DFT results

r²SCAN+U predicts that NpPbF<sub>6</sub> in Fm-3m has a V/N of 24.7 Å^3/atom. r²SCAN predicts that Ru<sub>2</sub>TlO<sub>8</sub> in C2/m has a V/N of 17.0 Å^3/atom. r²SCAN+rVV10 predicts that P<sub>11</sub>I<sub>3</sub> in Cm has a V/N of 26.1 Å^3/atom. r²SCAN gives Zn<sub>3</sub>Cu<sub>4</sub>Ir in Immm a V/N of 12.5 Å^3/atom. r²SCAN+rVV10 gives C10H13BrO4S in P-1 a V/N of 9.6 Å^3/atom. r²SCAN predicts that Al<sub>2</sub>Mg<sub>5</sub>Ba in Immm has a V/N of 26.2 Å^3/atom. r²SCAN gives AgScY<sub>2</sub>N in P4/mmm a V/N of 20.4 Å^3/atom. r²SCAN predicts that PuBaCsO<sub>4</sub> in I4mm has a V/N of 19.5 Å^3/atom. r²SCAN+rVV10 gives Tl<sub>5</sub>PS<sub>4</sub>Br<sub>2</sub> in Amm2 a V/N of 30.0 Å^3/atom. r²SCAN gives ThCr2Si2-type Co<sub>2</sub>RbSe<sub>2</sub> a V/N of 22.0 Å^3/atom. r²SCAN+U+rVV10 gives VRbCl<sub>5</sub> in Imm2 a V/N of 33.5 Å^3/atom. r²SCAN gives AuZr<sub>4</sub>C<sub>3</sub> in P6<sub>3</sub>/mmc a V/N of 15.1 Å^3/atom. r²SCAN gives NbW5Mo4 in P4/mmm a V/N of 16.0 Å^3/atom. As measured, BaSO4 (Pnma) has a volume of 14.44 Å³/atom (293 K, diffraction). r²SCAN predicts that BaSO<sub>4</sub> in I4<sub>1</sub>/amd has a V/N of 14.4 Å^3/atom. r²SCAN gives GaZnNaF<sub>6</sub> in P-31c a V/N of 12.5 Å^3/atom. In experiments on UNTe (P4/nmm), the volume is 19.16 Å³/atom (diffraction). r²SCAN gives UNTe in P4/nmm a V/N of 21.9 Å^3/atom.